| Compound | Symmetry | System | experimental value | Method | Remark | Result |
|---|---|---|---|---|---|---|
| monoclinic TaAu5 | C2/m | at 3 gigapascals | - | r2SCAN | - | DOS within ~0.2 eV of EF 0.413 states/eV per atom |
| tetragonal MoPtAl2 | P4/mmm | under biaxial strain of -1% in the (001) plane | - | HSEsol+SOC | without LO-TO splitting | top zone-centre optical mode 362 1/cm |
| RhNi2Ag3 | P4/mmm | - | - | MACE-MPA-0 (machine-learned potential) | without LO-TO splitting | top zone-centre optical mode 197 1/cm |
| orthorhombic NbCu2 | Immm | - | - | LAK | doubtful: it includes the strain energy of another functional's geometry | E_f 0.17 eV atom⁻¹ |
| rhombohedral BaSrBiAsO6 | R3 | - | - | LC-ωPBE | - | calculated Eg (direct) 9.309 eV; elastic constant C11 179.4 GPa; elastic constant C12 171.4 GPa; elastic constant C13 117.9 GPa; elastic constant C33 223.6 GPa; elastic constant C44 23.90 GPa |
| rhombohedral Mg6HgO7 | R-3m | - | - | PET-MAD-S 1.6 (machine-learned potential) | - | volume 10.0 Å3/atom |
| Al4HfTiO10 | Amm2 | - | - | LDA | doubtful: it includes the strain energy of another functional's geometry | E_f -3.50 eV atom⁻¹ |
| tetragonal ScAgF4 | P4/mmm | - | - | r2SCAN | - | Γ-point frequency of the computational cell's topmost phonon branch 489.4 1/cm |
| orthorhombic FeB | Cmcm | under biaxial strain of -1.2% in the (001) plane | - | PBEsol+DMFT | - | largest persistent d-electron local moment in the paramagnet 0.937 μ_B; maximum equal-time d-shell moment 1.901 μ_B; quasiparticle mass renormalisation 2.655 |
| triclinic AgAlSnTe3S | P1 | - | - | LDA | doubtful | hole eff. mass (directional harmonic avg.) 0.277 m0 |
| rhombohedral Ga4AlSbAs4 | R3m | - | - | HSE06 | - | calculated VBM–CBM gap 0.58 eV |
| orthorhombic MgPb2S3 | Immm | - | - | AM05 | - | calculated VBM–CBM gap 0.64 eV |
| Zr4CN | Cmmm | - | - | HSE06 | - | lowest Γ-point phonon frequency excluding acoustic modes (imaginary reported as negative) 76.36 1/cm |
| monoclinic TiMoS3Se | Cm | - | - | optB88-vdW | doubtful: it includes the strain energy of another functional's geometry | E_f -1.12 eV atom⁻¹ |
| tetragonal VAu4 | I4/mmm | under biaxial strain of -1.5% in the (001) plane | - | r2SCAN | - | unit-cell parameter a 2.810 Å; length of lattice vector c 20.95 Å; mass density 16.84 g cm⁻³; average nearest-neighbor distance 2.770 Å; d_min(Au–first shell) 2.743 Å; largest Au–ligand distance in the first coordination shell 2.994 Å |
| Na3As-type K3As | P63/mmc | - | - | r2SCAN | without LO-TO splitting | top zone-centre optical mode 144 1/cm |
| tetragonal MnGaSn | I4mm | - | - | PBEsol | not the ground state | E_f 0.13 eV atom⁻¹ |
| triclinic Sb2SnSe5 | P1 | under biaxial strain of -1.6% in the (001) plane | - | SevenNet-l3i5+D3(BJ) (machine-learned potential) | - | volume 30.6 Å3/atom |
| orthorhombic SrMg2Se3 | Immm | - | - | r2SCAN+D3(BJ) | - | volume 23.6 Å3/atom |
| delafossite CuGaO2 | R-3m | at 2.5 GPa | CuGaO2 (R-3m) at ambient pressure: volume 11.32 Å³/atom (diffraction) | PET-OMat-S+D3(BJ) (machine-learned potential) | - | volume 10.9 Å3/atom |
| orthorhombic Zr2Fe2Al | Immm | - | - | HSE06 | - | compression modulus 158 GPa |
| tetragonal CuIn3P2Te2 | P-4m2 | - | - | PET-MAD-S 1.6 (machine-learned potential) | - | lowest Γ-point phonon frequency excluding acoustic modes (imaginary reported as negative) 47.76 1/cm; orientation-averaged phonon thermal conductivity at 300 K 10.94 W/m-K; basal-plane (⊥ c) lattice thermal conductivity at T = 300 K 12.24 W/m-K; κL along the c axis at 300 K 8.352 W/m-K; isotopically pure lattice thermal conductivity κ_pure at 300 K, averaged over x, y and z 11.14 W/m-K |
| orthorhombic Mg2In | Pmmn | - | - | PBEsol | without LO-TO splitting | top zone-centre optical mode 281 1/cm |
| monoclinic Na2ScSbS4 | P2/m | - | - | MACE-MPA-0 (machine-learned potential) | - | E_f -1.20 eV atom⁻¹ |